First-principles data

- orthorhombic ordered PbZnS1.5Te0.5 (Amm2), at 2 GPa: r2SCAN meta-GGA average volume per atom 26.6 Å³/atom
- orthorhombic C26H18N4Ni (Cmc2_1), at 3 GPa: r2SCAN+rVV10 average volume per atom 8.0 Å³/atom [experiment: C26H18N4Ni (Cmc21) at ambient pressure: volume = 9.38 Å³/atom (150 K, diffraction)]
- HgMoF6 (R-3): DFT (PBEsol) average volume per atom 19.6 Å³/atom
- hexagonal Mo2AlN (P6_3/mmc): DFT (PBEsol) average volume per atom 12.6 Å³/atom
- rhombohedral Hf2Co3Ga (R-3m): DFT (PBEsol) average volume per atom 13.8 Å³/atom
- trigonal SrTaSbO6 (P312): HSE06 hybrid DFT average volume per atom 14.6 Å³/atom
- monoclinic ordered In0.75Ga0.25P0.5As0.5 (C2): r2SCAN meta-GGA average volume per atom 25.6 Å³/atom
- orthorhombic ordered Zn0.5Hg0.5S0.75Te0.25 (Pmmm): DFT (PBEsol) average volume per atom 20.2 Å³/atom
- rhombohedral HgPb4Se5 (R-3m): GFN1-xTB (tight binding) average volume per atom 25.4 Å³/atom
- orthorhombic Hf3PO (Cmcm): optPBE-vdW average volume per atom 15.7 Å³/atom
- InGaAlSb3 (Cm), -1.5% uniaxial strain along [001]: r2SCAN meta-GGA average volume per atom 30.9 Å³/atom
- tetragonal Mn4Co5 (I4/mmm), +3.6% uniaxial strain along [100]: r2SCAN meta-GGA average volume per atom 12.3 Å³/atom
- tetragonal FePtPdNi (I-4m2): DFT (PBEsol) average volume per atom 13.0 Å³/atom
- tetragonal Ta2Ag3 (I4/mmm): MACE-MPA-0 (machine-learned potential) average volume per atom 17.6 Å³/atom
- cubic FeTi2S4 (F-43m), -1.5% biaxial strain in the (111) plane: DFT (PBEsol) average volume per atom 16.9 Å³/atom
- orthorhombic Ag2O (Pnma): r2SCAN meta-GGA average volume per atom 14.4 Å³/atom [experiment: Ag2O (Pn-3m): volume = 17.50 Å³/atom (diffraction)]
- rhombohedral ordered Ga0.75Al0.25As0.25Sb0.75 (R3m): SevenNet-l3i5 (machine-learned potential) average volume per atom 28.1 Å³/atom
- VSCl (C2/m), -0.8% uniaxial strain along [010]: rev-vdW-DF2 average volume per atom 18.1 Å³/atom
- rhombohedral Li7TaO6 (R3): PET-OMat-S+D3(BJ) (machine-learned potential) average volume per atom 9.0 Å³/atom
- tetragonal SnSe (I4/m), at 3 GPa: r2SCAN meta-GGA average volume per atom 29.7 Å³/atom [experiment: SnSe (Fm-3m) at ambient pressure: volume = 27.27 Å³/atom (diffraction)]
- trigonal NbW3Se5Te3 (P3m1): r2SCAN+rVV10 average volume per atom 22.8 Å³/atom
- orthorhombic ScSiGe (Cmcm): DFT (PBEsol) average volume per atom 17.1 Å³/atom
- tetragonal Ir8Ge (I4/mmm): DFT (PBEsol) average volume per atom 14.2 Å³/atom
- Cu2Al2Se2TeS (P1): r2SCAN meta-GGA average volume per atom 22.1 Å³/atom